C12H8N2O4 (space group P-1) by HSE06+D3(BJ) → theoretical smallest direct gap 3.576 eV
MgHg2STe2 (space group P3m1, #156) by PET-MAD-S 1.6 (machine-learned potential) → elastic constant C44 12.70 GPa, Poisson's ratio (Hill average) 0.353, longitudinal speed of sound in a polycrystal 3.142 km/s, transverse speed of sound in a polycrystal 1.498 km/s, elastic Debye temperature 159.4 K
LaCuAl4Ge2 (space group R-3m, #166) by vdW-DF → density of states within about 0.2 eV of the Fermi level 0.205 states/eV per atom
Li2HgSiS2Se2 (space group Fmm2, #42) by GW (G0W0@r2SCAN) → theoretical smallest direct gap 2.992 eV
NiPdSn2 (space group P21/m, #11) by r2SCAN → volume 18 Å³ per atom
CaAg (space group Pm-3m, #221) by PBEsol → bulk modulus 42 GPa
nickel trialuminide (NiAl3) (space group Pmmm, #47), (001) biaxial strain, ε = +0.8% by r2SCAN → lowest optical phonon at the zone centre (negative if imaginary) 160.7 cm⁻¹
Sn4Hg2S3Te3 (space group Pm, #6), external pressure of 2 GPa by HSE06 → volume 28 Å³ per atom
C10H9N3 (space group P-1, #2), external pressure of 1 GPa by HSE06+D3 → lattice constant a 7.474 Å, lattice constant b 7.820 Å, lattice constant c 8.193 Å, density 1.392 g/cm³, mean distance to the nearest neighbour 1.149 Å, shortest distance from N to its first shell of neighbours 1.157 Å [measured: C10H9N3 (P-1): a = 8.008, b = 8.161, c = 8.197 Å (single crystal, 200 K, single-crystal X-ray diffraction, on the paper's own axes)]
Mg5PbSSe5 (space group R3, #146) by LDA → elastic Debye temperature 187.8 K
RbLiIrF6 (space group P312) by PBEsol → energy of formation -2.2 eV per atom
ZnAsP (space group I212121, #24) by PET-OMat-S (machine-learned potential) (remark: without LO-TO splitting) → top optical phonon 361 cm⁻¹